{"formula": "MgCdSn2O6", "sg": "Cm", "case": "-2% uniaxial strain along [100]", "xc": "PET-OMat-S+D3(BJ) (machine-learned potential)", "mean atomic volume [Å³/atom]": 13.0}
{"formula": "KCuH2O2", "sg": "C2, monoclinic", "xc": "GGA-PBEsol", "m_e* [mₑ]": 0.86}
{"formula": "CdMgSSe", "sg": "P3m1, trigonal", "case": "+1% (11-20) biaxial strain", "xc": "GGA-PBE", "m_e* [mₑ]": 0.17}
{"formula": "Zr2SSeTe2", "sg": "P3m1", "xc": "PBE+D3(BJ)", "mean atomic volume [Å³/atom]": 26.2}
{"formula": "BaPd2P2", "sg": "P4/mmm, tetragonal", "xc": "r²SCAN", "mean atomic volume [Å³/atom]": 20.9}
{"formula": "In5AlAs4N2", "sg": "Pmm2", "xc": "SevenNet-l3i5 (machine-learned potential)", "E_f [eV/atom]": -0.09}
{"formula": "4H-zinc(II) sulfide", "sg": "P6_3mc, hexagonal", "case": "initial space group P63mc, form 2", "xc": "GGA-PBE", "ρ [g cm⁻³]": 4.006, "⟨d_NN⟩ [angstrom]": 2.358, "lattice constant a [angstrom]": 3.848, "cell length c [angstrom]": 12.60, "shortest Zn nearest-neighbor distance [angstrom]": 2.357, "experiment": "a = 3.814, c = 12.46 Å (4H); ZnS (phase not stated): density = 4 g/cm³ (pigment)"}
{"formula": "cupric sulfide", "sg": "Pmmn, orthorhombic", "xc": "PBE+D3(BJ)", "N(E) within ~0.2 eV of E_F [states/eV per atom]": 0.561, "Fermi-surface average of v_F [10⁵ m/s]": 4.363}
{"formula": "SrZrPt2Bi2", "sg": "R3m, rhombohedral", "case": "+1.5% (0001) biaxial strain", "xc": "GGA-PBEsol", "mean atomic volume [Å³/atom]": 25.5}
{"formula": "KLaSn2O6", "sg": "P4/mmm, tetragonal", "case": "(110) plane strained biaxially by +1.5%, remaining dimensions unchanged", "xc": "LDA", "⟨d_NN⟩ [angstrom]": 2.186, "shortest K–neighbor distance in the first coordination shell [angstrom]": 2.834, "longest K bond length in the first coordination shell [angstrom]": 3.092}
{"formula": "W2NbC3", "sg": "P-3m1, trigonal", "xc": "MACE-MPA-0 (machine-learned potential)", "E_f [eV/atom]": -0.04}
{"formula": "RuNiGe", "sg": "P6_3/mmc, hexagonal", "xc": "PET-OMat-S (machine-learned potential)", "lowest ω_opt(Γ) (< 0 if imaginary) [1/cm]": -107.1}
{"formula": "chalcopyrite ZnGeAs2", "sg": "I-42d", "xc": "PBE+D3(BJ)", "calculated direct gap E_g,dir [eV]": 0.184, "experiment": "band gap = 1.15 eV"}
{"formula": "copper aluminate spinel", "xc": "GGA-PBEsol", "E_f [eV/atom]": -2.36, "experiment": "formation enthalpy = -1823 kJ/mol, or -2.6984 eV/atom (298 K)"}
{"formula": "La4SbBi3", "sg": "Pm-3m", "xc": "AM05", "compression modulus [GPa]": 52}
{"formula": "ruthenium sesquisilicide", "sg": "Pbcn, orthorhombic", "case": "applied [001]–[100] shear of +3.6%", "xc": "GGA-PBEsol", "m_e* [mₑ]": 1.32, "experiment": "unstrained Ru2Si3 (orthorhombic, Pbcn): electron mass = 3.9 m_e (Hall mobility and Seebeck)"}
{"formula": "C3Si3N8", "sg": "R3, rhombohedral", "xc": "GGA-PBEsol", "m_e* [mₑ]": 2.10}
{"formula": "AlPN2", "case": "sheet, -0.8% biaxial strain in its plane", "xc": "r²SCAN", "m_e* [mₑ]": 0.31}
{"formula": "LiAlH4", "sg": "P-43m", "case": "+1.5% biaxial strain in the (110) plane", "xc": "GGA-PBEsol", "static ε_r": 12.4}
{"formula": "Pt4GeSi3", "sg": "Pm", "case": "-1.5% uniaxial strain along [010], other dimensions held", "xc": "WC", "N(E) within ~0.2 eV of E_F [states/eV per atom]": 0.228}
{"formula": "PbSi3C2Ge2", "sg": "P3m1", "xc": "GFN1-xTB (tight binding)", "N(E) within ~0.2 eV of E_F [states/eV per atom]": 0.221}
{"formula": "HfGeSi2O8", "sg": "P2", "xc": "r²SCAN", "ρ [g cm⁻³]": 5.888, "⟨d_NN⟩ [angstrom]": 1.812, "lattice constant a [angstrom]": 5.178, "cell parameter along the b axis [angstrom]": 5.216, "cell length c [angstrom]": 5.187, "conventional unit-cell parameter β [degrees]": 118.8}
{"formula": "Sc2InGaO6", "sg": "Cm, monoclinic", "xc": "GGA-PBE", "remark": "doubtful", "harmonic mean of the directional hole effective masses [mₑ]": 1.640}
{"formula": "Si7C", "sg": "C2/m, monoclinic", "xc": "r²SCAN", "mean atomic volume [Å³/atom]": 17.3}
{"formula": "4H-germanium", "xc": "PET-OMAD-S (machine-learned potential)", "lowest ω_opt(Γ) (< 0 if imaginary) [1/cm]": 47.99}
{"formula": "InGa4P3As2", "sg": "R3m, rhombohedral", "xc": "PET-OMAD-S (machine-learned potential)", "mean atomic volume [Å³/atom]": 22.2}
{"formula": "BiTaO4", "sg": "I-4m2", "case": "at 5 GPa", "xc": "GGA-PBE", "mean atomic volume [Å³/atom]": 15.6, "experiment": "BiTaO4 (Pnna) at ambient pressure: volume = 13.72 Å³/atom (diffraction)"}
{"formula": "Pb2FeNbO6", "sg": "P4/mmm, tetragonal", "case": "+2% axial strain along [001] at fixed cross-section", "xc": "SevenNet-0 (machine-learned potential)", "remark": "not the ground state", "strain energy E_s [meV/atom]": 3.298, "uniaxial normal stress (compression negative) [GPa]": 3.837}
{"formula": "C54 titanium disilicide", "case": "+1% (001) biaxial strain", "xc": "BLYP", "mean atomic volume [Å³/atom]": 15.4, "experiment": "unstrained TiSi2 (Fddd): volume = 14.14 Å³/atom (diffraction)"}
{"formula": "Sc4HfGeSi2O14", "sg": "Cm, monoclinic", "xc": "r²SCAN", "⟨d⟩ from the Sc site to its 6 NNs [angstrom]": 2.150}
{"formula": "In2PBr", "sg": "Pmn2_1, orthorhombic", "case": "uniaxial [100] strain of -1.5%", "xc": "HSE06@PBE", "remark": "doubtful: the k-points may have missed a band edge, or a crossing of bands", "calculated VBM–CBM gap [eV]": 0.71}
{"formula": "GeSi2", "sg": "I-4m2", "case": "+1% biaxial strain in the (001) plane, other dimensions held", "xc": "GGA-PBEsol", "strain energy E_s [meV/atom]": 2.529, "average in-plane normal stress (+ tensile, − compressive) [GPa]": 1.921}